Computed values

GGA-PBEsol run on HfZrO4 (space group P21/m), (010) surface, 5.4 Å film (remark: doubtful: the cell's symmetry or starting geometry may have kept it from a lower structure) finished: surface energy = 1.79 J/m2
HSE06@PBE run on Sn2S3Se (space group Cm, No. 8), two-dimensional crystal, 1 layer finished: calculated band gap = 1.86 eV
GGA-PBEsol run on SnSi2O6 (001) surface (space group C2/c, No. 15), 5.1 Å film finished: electron affinity = 5.15 eV
HSE06@PBE run on Se (elemental selenium) (space group P3121, No. 152) finished: calculated widest gap near the Fermi level = 1.016 eV, calculated gap between filled and empty levels = 1.016 eV; vs observed: band gap 1.86 eV
LDA run on tungsten molybdenum sulfide (WMoS4) (space group Pmma, No. 51), P incorporated on the S sublattice (next to 1 Mo and 2 W), 1 in 16 finished: calculated widest gap near the Fermi level = 0.484 eV, calculated gap between filled and empty levels = 0.000 eV; vs observed: undoped WMoS4 (alloy, P63/mmc): band gap 1.4 eV (photoluminescence at ambient conditions)
PET-OMat-S (machine-learned potential) run on CoScTeSe (space group P3m1, No. 156) finished: bulk modulus = 58 GPa
r²SCAN+D3(BJ) run on SnHfSSe3 (space group P3m1, No. 156) finished: lattice constant a = 3.747 Å, lattice constant c = 12.26 Å
HSE06@PBE run on α-dilanthanum trisulfide (010) surface, 6.1 Å film finished: calculated band gap = 2.99 eV; vs observed: bulk La2S3 (phase not stated): band gap 2.8 eV
PET-OMAD-S+D3(BJ) (machine-learned potential) run on cesium bismuth antimonide (Cs12Bi3Sb) (space group Pm-3m, No. 221) finished: volume = 43.1 Å³/atom
GGA-PBEsol run on LiAlBr4 (lithium aluminum tetrabromide) (space group Cmmm, No. 65), (100) surface, 8.4 Å film finished: electron affinity = 4.71 eV
PET-OMAD-S (machine-learned potential) run on NbWSSe3 (space group P3m1), neutral W vacancy, 24-atom cell, from the pure elements (remark: doubtful: it includes the strain energy of another functional's geometry) finished: formation energy = 4.98 eV
PBE+D3(BJ) run on tungsten molybdenum sulfide (W2MoS6) (space group Cm, No. 8), neutral vacancy on the W sublattice (site 1 of 2), 27-atom cell (remark: doubtful: the moment doesn't fit the electron count, so bands are partly filled on this k-mesh) finished: net spin moment of the cell = 0.641 μB, largest spin moment on one atom = 0.119 μB
HSE run on GaTe, Bi substituting for Te in a sheet, 1 in 18 finished: ionization energy = 5.41 eV
GGA-PBEsol run on magnesium hafnium oxide (MgHf2O5) (space group Cmcm, No. 63), (001) surface, 10.4 Å film finished: ionization energy = 5.43 eV
GGA-PBEsol run on TaWMo intermetallic (space group I4mm, No. 107), neutral H at an interstitial site, 27-atom cell finished: density of states within about 0.4 eV of the Fermi level = 0.413 states/eV per atom
GGA-PBEsol run on rutile vanadium(IV) oxide (001) surface (space group P42/mnm, No. 136), 4.2 Å film finished: surface energy = 1.65 J/m2
GGA-PBE run on diamond (carbon), (110) surface, 6.3 Å film, hydrogen-capped finished: ionization energy = 3.33 eV
GGA-PBEsol run on BaAgBi intermetallic (space group P63/mmc, No. 194), (11-20) surface, 9.8 Å film finished: surface energy = 0.68 J/m2
PBE0@PBE run on cesium palladium platinum sulfide (Cs2PdPt2S4) (space group C2/m, No. 12) finished: calculated band gap = 3.00 eV
PW91 run on Si5C (space group P3m1) finished: calculated band gap = 0.00 eV
GGA-PBE run on chromium iron telluride (CrFeTe2) (space group P-3m1, No. 164) (remark: doubtful: it includes the strain energy of another functional's geometry) finished: formation energy = 0.02 eV/atom
GGA-PBE run on B2 FeCo finished: bulk modulus = 194 GPa; vs observed: bulk modulus 188 GPa (300 K)
GGA-PBE run on Ge7Si (space group R3m, No. 160), neutral vacancy on the Si sublattice, 32-atom cell finished: mean outward shift of the defect site's first shell of neighbours = -0.153 Å, largest shift of a host atom = 0.524 Å
r²SCAN+SOC run on TaNbN (space group P3m1), W substituting for Nb, 1 in 9 finished: density of states within about 0.4 eV of the Fermi level = 0.402 states/eV per atom
GGA-PBE run on Ta (space group Im-3m), (110) surface, 9.4 Å film finished: density of states within about 0.2 eV of the Fermi level = 1.321 states/eV per atom
GGA-PBEsol run on tin silicide (SnSi5) (space group Imm2, No. 44) finished: calculated band gap = 0.23 eV
HSE06@PBE run on rutile ZnF2 (space group P42/mnm) finished: calculated band gap = 6.06 eV; vs observed: band gap 7.0 eV
MACE-MPA-0 (machine-learned potential) run on Y3Au2 intermetallic (space group P4/mbm, No. 127) finished: volume = 25.8 Å³/atom; vs observed: volume 25.38 Å³/atom (293 K, diffraction)
PW91 run on strontium silicide (SrSi6) (space group Cmcm, No. 63) finished: density of states within about 0.4 eV of the Fermi level = 0.281 states/eV per atom
LDA run on SrCu2S2 (space group I4/mmm) (remark: doubtful: it includes the strain energy of another functional's geometry) finished: formation energy = -1.05 eV/atom
r²SCAN run on cubic calcium difluoride (111) surface, 15.7 Å film finished: electron affinity = 0.87 eV
GGA-PBEsol run on B3AlP2As2 (010) surface (space group Cm, No. 8), 6.8 Å film finished: mean distance to the nearest neighbour = 2.025 Å, distance between the film's outermost nuclei = 6.242 Å, shortest distance between two atoms = 1.892 Å